Calculated properties

* Y3Pd4 (R-3), (41-50) surface: r2SCAN surface energy γ 1.28 J m⁻²
* Sr2Sc2O5 (Cmcm): PBE0 magnetization M 0.00 μB/atom
* CsRbSn2P2 (Pmc21): HSE06 calculated band gap 0.79 eV
* Ca3Zn3W2O12 (Ia-3d): r2SCAN magnetization M 0.00 μB/atom
* PdZr2S4 (C2/m): r2SCAN bulk modulus B_0 63 GPa
* SrO (P-3m1): r2SCAN ΔH_f -2.94 eV per atom; vs measured: SrO (Fm-3m): formation enthalpy -592 kJ/mol (298 K, Kubaschewski thermochemical tables)
* LiSc3Zn4 (I41/amd), spin-restricted: r2SCAN volume 17.5 Å^3/atom
* LuMg2Ni (Cmcm): r2SCAN ΔH_f -0.24 eV per atom
* SmPd2Pb (P63/mmc), (11-21) surface: r2SCAN workfunction 3.81 eV
* AgMg2AlTe4 (I-42m), Li on Mg's site: r²SCAN+rVV10, against HSE06's band edges energy separation between the deepest defect level and the nearest band edge 0.41 eV, acceptor ionization energy 0.41 eV
* Sc6Ta3C8Br (P63/mmc): r2SCAN magnetization M 0.00 μB/atom
* Hf4AuH3 (P-4m2), (001) surface, slab: large: BEEF-vdW, on RPBE's structures E_ads(H) from BEEF-vdW 0.42 eV, E_ads(S) from BEEF-vdW -0.91 eV, BEEF-vdW adsorption energy difference (H minus S) 1.33 eV
* SrBeF4 (Cmcm): HSE06 calculated band gap 9.72 eV
* CaCu4P2 (P42/mnm): r2SCAN ΔH_f -0.51 eV per atom
* TiVN (I-4m2): r2SCAN volume 11.7 Å^3/atom
* BaSr3Mg8N8 (P2/m): HSE06 calculated band gap 2.63 eV
* Ba2NdN2 (R-3m): r²SCAN+rVV10 ρ_calc 5.66 g/cc, energy above the convex hull of competing phases 40 meV atom⁻¹, density of states at the Fermi energy 0.40 per eV per atom
* CsLiZn2Al2Te6 (C2221): HSE06+D3 volume 29.9 Å^3/atom
* Hf3TiO2N4 (Ibca), neutral nitrogen vacancy defect (Vac_{N}): r2SCAN change in net magnetic moment per vacancy 1 μB
* RaBa(O2)2 (C2/m): r²SCAN+rVV10 volume 17.1 Å^3/atom
* HgMnTeO6 (P312): r2SCAN elastic shear modulus 37 GPa, elastic modulus 101 GPa
* Y7Bi3O10Cl10 (Pm): PBE0 magnetization M 0.00 μB/atom
* LiMgSbO4 (I-42d): r²SCAN+U, scaled to measurement Mn²⁺ emission energy (r2SCAN+U) 2.38 eV
* Ba3Cu(PF6)8 (Amm2), (001) surface: r²SCAN+rVV10 (remark: may be polar) surface energy γ 0.11 J m⁻²